DFT results

Task: estimate the SCAN result for sulvanite-type Cu3TaS4 (space group P-43m).
Answer: computed widest gap near the Fermi level 2.087 eV and computed gap between filled and empty levels 2.087 eV
In experiments on Cu3TaS4 (P-43m), the band gap is 2.75 eV (powder, optical measurement).

Q: What does DFT-PBEsol give for a (1 0 0)-oriented surface of TaNbN (space group P4/nmm, No. 129) (film thickness 6.2 Å)?
A: The density of states within about 0.2 eV of the Fermi level is 0.809 states/eV per atom.

Task: estimate the DFT (LDA) result for LaPd2P2 (space group Fmmm).
Answer: volume 16.8 Å³ per atom

Q: What does DFT-PBEsol give for HgIn2Te4 (space group C2, No. 5)?
A: The lattice constant a is 8.802 Å, the lattice constant b is 12.35 Å, the lattice constant c is 6.227 Å, the density is 6.519 g/cm³, the mean distance to the nearest neighbour is 2.805 Å and the mean distance from In to its 4 nearest neighbours is 2.806 Å.
Experimentally, HgIn2Te4 (phase not stated) has a density of 6.3 g/cm³ (defect chalcopyrite structure uncertain).

Task: estimate the MACE-MPA-0 (machine-learned potential) result for neutral V_Au (10-fold site) in Sc3Au3Ga8 (space group C2/m, No. 12) (28-site supercell, all Δμ = 0 relative to the elemental phases).
Answer: defect formation energy 0.53 eV

Q: What does DFT-PBEsol give for a (1 1 1)-oriented surface of cubic disilver oxide (space group Pn-3m, No. 224) (film thickness 8.2 Å)?
A: The mean distance to the nearest neighbour is 2.045 Å, the distance between the film's outermost nuclei is 6.749 Å and the shortest distance between two atoms is 2.017 Å.

Q: What does DFT-PBE give for the (110) surface of PbSn4Se5 (space group I4/mmm) (6.0 Å film)?
A: The ionization potential is 3.97 eV.

Q: What does DFT-PBE give for a (0 0 1)-oriented surface of rutile iridium(IV) oxide (film thickness 4.8 Å)?
A: The work function is 4.81 eV.

Q: What does DFT (LDA) give for VMnB4 (space group Pmmm)?
A: The density of states within about 0.4 eV of the Fermi level is 0.476 states/eV per atom, the spin polarisation near the Fermi level is 4.55 % and the largest spin moment on one atom is 1.515 μB.

Q: What does DFT-PBE give for CaCuO2 (space group P4/mmm, No. 123)?
A: The density of states within about 0.4 eV of the Fermi level is 0.180 states/eV per atom.

Q: What does r2SCAN+D3(BJ) give for brucite MgH2O2 (space group P-3m1, No. 164)?
A: The energy of formation is -1.93 eV per atom.
In experiments on MgH2O2 (P-3m1), the formation enthalpy is -908.3 kJ/mol.

Task: estimate the HSEsol result for a (0 0 1)-oriented surface of alpha-cristobalite silicon(IV) oxide (space group P41212, No. 92) (film thickness 5.2 Å).
Answer: electron affinity 3.83 eV
As measured, SiO2 (phase not stated) has an electron affinity of 0.9 eV.

Q: What does DFT-PBE give for a (0 1 0)-oriented surface of ordered Hf0.5Zr0.5O2 (space group P21/m, No. 11) (film thickness 5.4 Å)?
A: The electron affinity is 2.67 eV.

Task: estimate the optB86b-vdW result for a 2D slab of ordered In0.5Ga0.5Se (space group P3m1, No. 156) (number of layers: 1).
Answer: computed band gap 1.59 eV

Task: estimate the DFT-r2SCAN result for Al substituting for Sn (next to 1 C) in Sn2CGe (space group Cm) (1 in 18).
Answer: substitution energy -0.92 eV

Task: estimate the r2SCAN+SOC result for In_Sn (3-fold site) in Sn2Si3C2Ge3 (space group Cm, No. 8) (1-in-6 replacement) (remark: doubtful: it includes the strain energy of another functional's geometry).
Answer: substitution energy -0.48 eV